First-principles data

When the (001) surface of Ba3SiO [Pnma] (7.4 Å film) is calculated with GGA-PBEsol, the calculated VBM–CBM gap is 0.20 eV. When bulk Ba3SiO (orthorhombic inverse perovskite, Pnma) is measured, the band gap is 0.62 eV (ceramic, 300 K, diffuse reflectance). We ran HSE06 hybrid DFT on monoclinic Nb4Au(100) [C2/m, #12] (6.7 Å slab) and found that its calculated VBM–CBM gap is 0.00 eV. When a (010) slab of Sc3RhGaAl2Sn2 (~12 Å slab cut parallel to the {10-10} planes of the hexagonal parent structure) is calculated with HSE06 hybrid DFT, the calculated VBM–CBM gap is 0.00 eV. When tetragonal TaRu3Al2(110) [P4/mmm, #123] (8.7 Å slab) is calculated with GGA-PBEsol, the calculated VBM–CBM gap is 0.00 eV. When cubic uranium dodecaboride [Fm-3m, #225] is calculated with r2SCAN+rVV10, the calculated VBM–CBM gap is 0.00 eV. Experiment gives it a band gap of 0 eV (cubic UB12 type, a metal, no gap). When the (010) surface of Ga3N2P [Cmc21] (8.8 Å film) is calculated with GGA-PBEsol, the calculated VBM–CBM gap is 1.56 eV. When monoclinic CdSn5Te6 [C2/m, #12] is calculated with HSE06 hybrid DFT, the calculated VBM–CBM gap is 0.00 eV. We ran GGA-PBEsol on hexagonal La2PtSe(11-20) [P63/mmc, #194] (4.1 Å slab) and found that its calculated VBM–CBM gap is 0.00 eV.